DFT results

r²SCAN run on BaCaOS in Cmcm, #63 finished: enthalpy of formation = -2.54 eV atom⁻¹
PBE run on HfSe2Te2Zr, ultrathin sheet, uniaxial strain of +6% parallel to the shortest primitive vector, no Poisson relaxation finished: theoretical minimum direct energy gap = 0.266 eV
PET-OMAD-S (machine-learned potential) run on rock-salt magnesium selenide in Fm-3m, #225 finished: atomic volume = 20.2 Å^3/atom
PBEsol run on MoN2V in P4/mmm, #123, under an applied pressure of 6 GPa finished: DOS near EF (about ±0.2 eV) = 0.783 states/eV per atom, spin polarization near the Fermi level = 14.29 %
PBEsol run on Al2Ga2O8Sn in C2/m, #12, biaxially strained by +1% in the (100) plane finished: electron band mass = 0.31 m_0
PBE+U run on Co3F12K2Ti in R-3m, #166 finished: enthalpy of formation = -2.91 eV atom⁻¹
LDA run on CFe4SnTi2 in P4/mmm, #123, under an applied pressure of 5 GPa finished: a-axis length = 3.912 Å, lattice parameter c = 5.698 Å, ρ = 8.568 g/cm3, avg. NN distance rNN = 2.379 Å, minimum first-shell distance around Ti = 2.336 Å, first-shell Ti bond distance (max.) = 2.849 Å
MACE-MPA-0 (machine-learned potential) run on A-type yttria in P-3m1, #164 finished: Debye temperature ΘD from the average sound velocity = 410.2 K; vs expt.: Y2O3 (bixbyite, Ia-3): Debye temperature 460 K
LDA run on nickel finished: net magnetization = 0.60 μB per atom; vs expt.: saturation moment per atom 0.6 μB (bulk value)
HSE06 run on 4H-silicon carbide, biaxially strained by +1.6% in the (11-20) plane finished: theoretical minimum direct energy gap = 4.254 eV; vs expt.: unstrained SiC (3C, F-43m): smallest direct gap 6.0 eV (298 K)
PBE run on HfMoO8TiW in Pmmm, #47, (100) biaxial strain, ε∥ = +2%, ε⊥ = 0 finished: net magnetization = 0.22 μB per atom
PBE run on CsCl-type cobalt monosilicide in Pm-3m, #221 (remark: doubtful) finished: net magnetization = 0.31 μB per atom
LDA run on B8C4CeLa in I4/mmm, #139 finished: DOS near EF (about ±0.4 eV) = 0.433 states/eV per atom
PBEsol run on FeIrReTi in P4mm, #99, in the TiReFeCo lattice finished: net magnetization = 0.38 μB per atom
r²SCAN run on Ge4SSe2Te in Pm, #6 finished: directional harmonic mean hole mass ⟨1/mh*⟩⁻¹ = 0.491 m_0
LAK run on hafnium mononitride in P6_3/mmc, #194, under an applied pressure of 10 GPa finished: DOS near EF (about ±0.2 eV) = 0.239 states/eV per atom
PBE run on AlIn2P3 in P3m1, #156 finished: directional harmonic mean hole mass ⟨1/mh*⟩⁻¹ = 0.199 m_0
rev-vdW-DF2 run on rock-salt ZrN in Fm-3m, -0.8% uniaxial strain along [110] finished: atomic volume = 12.1 Å^3/atom; vs expt.: unstrained ZrN (Fm-3m): volume 11.99 Å³/atom (diffraction)
PBE+D3(BJ) run on zinc-blende lithium bromide finished: arithmetic mean of the Voigt and Reuss shear moduli = 6.00 GPa, Young's modulus (Voigt–Reuss–Hill average) = 16.53 GPa, ΔE relative to the B1 phase = 74.61 meV per atom, Poisson's ratio (Voigt–Reuss–Hill average) = 0.377, vL (polycrystal) = 3.210 km/s; vs expt.: LiBr (NaCl structure, Fm-3m): Young's modulus 37.67 GPa (polycrystal, 298 K, Voigt-Reuss-Hill average of single-crystal constants, from single-crystal elastic constants), longitudinal speed of sound 3.622 km/s (polycrystal, derived from elastic constants and density, VRH average); LiBr (rock salt, Fm-3m): shear modulus 15.06 GPa (295 K, Hill average of single-crystal elastic constants, ultrasonic pulse), Poisson's ratio 0.259 (300 K, Hill average of single-crystal elastic constants, ultrasonic pulse)
MACE-MPA-0 (machine-learned potential) run on MoPt5 in Cm, #8 finished: atomic volume = 15.6 Å^3/atom
PET-OMat-S (machine-learned potential) run on Al2TaTi in P4/mmm, #123 finished: second-order elastic constant C44 = 113.5 GPa, Poisson's ratio (Voigt–Reuss–Hill average) = 0.273, vL (polycrystal) = 5.574 km/s, transverse elastic wave velocity in the polycrystal = 3.114 km/s, Debye temperature ΘD from the average sound velocity = 405.3 K
PET-OMat-S+D3(BJ) (machine-learned potential) run on aluminum arsenide in Pa-3, #205 finished: arithmetic mean of the Voigt and Reuss shear moduli = 38.37 GPa, Young's modulus (Voigt–Reuss–Hill average) = 97.54 GPa, second-order elastic constant C11 = 121.2 GPa, second-order elastic constant C12 = 45.99 GPa, second-order elastic constant C44 = 38.89 GPa, Poisson's ratio (Voigt–Reuss–Hill average) = 0.271; vs expt.: AlAs (F-43m): shear modulus 42.4 GPa, Young's modulus 116 GPa; AlAs (zincblende, F-43m): Poisson's ratio 0.26
PBEsol run on Co3Pd2 in C2/m, #12 finished: ρ = 10.58 g/cm3, avg. NN distance rNN = 2.493 Å, a-axis length = 8.171 Å, unit cell dimension b = 3.657 Å, lattice parameter c = 5.739 Å, ∠(a, c) of the conventional cell = 134.5 °
MACE-MPA-0 (machine-learned potential) run on MnPbSTe in R3m, #160 (remark: not the ground state; doubtful: it relaxed to a cell whose proportions differ from the given one's by over 8%) finished: min. optical phonon freq. at Γ (imag. as negative) = 47.19 cm⁻¹
r²SCAN run on defect chalcopyrite mercury gallium selenide in I-4, #82 finished: electron band mass = 0.14 m_0
PBEsol run on CdSe6Si2Zn in R3, #146 finished: atomic volume = 21.6 Å^3/atom
PBEsol run on AlGaInN3 in Imm2, #44, biaxially strained by +1.2% in the (001) plane finished: first-shell N bond distance (max.) = 2.140 Å, out-of-plane strain ε⊥ for the (001) orientation = -1.469 %
PBE run on CaFe4O8Zn in R3m, #160, ε_[1-100] = -3%, uniaxial (remark: doubtful: the cells may differ in a second way, such as a distortion that only some of them made, so their differences needn't come from the stated change) finished: avg. NN distance rNN = 1.955 Å, minimum first-shell distance around Fe = 1.904 Å, first-shell Fe bond distance (max.) = 2.294 Å, mean ε_trans = 1.125 %
PBE run on Al2Bi3Ga in P3m1, #156 (remark: doubtful: it includes the strain energy of another functional's geometry) finished: enthalpy of formation = 0.04 eV atom⁻¹
PBE run on Hf2MoN4Nb in P3m1, #156, (0001) biaxial strain, ε∥ = +1.6%, ε⊥ = 0 finished: avg. NN distance rNN = 2.267 Å, minimum first-shell distance around Hf = 2.268 Å, first-shell Hf bond distance (max.) = 2.302 Å
revTPSS run on Ta3Ru2Al3 in Pmm2 finished: DOS near EF (about ±0.2 eV) = 0.546 states/eV per atom
PBE run on AuHg3 in Pm-3m, #221 (remark: doubtful: the cell is unstable against strain in DFT) finished: second-order elastic constant C11 = 49.74 GPa, second-order elastic constant C12 = 45.54 GPa, second-order elastic constant C44 = -18.22 GPa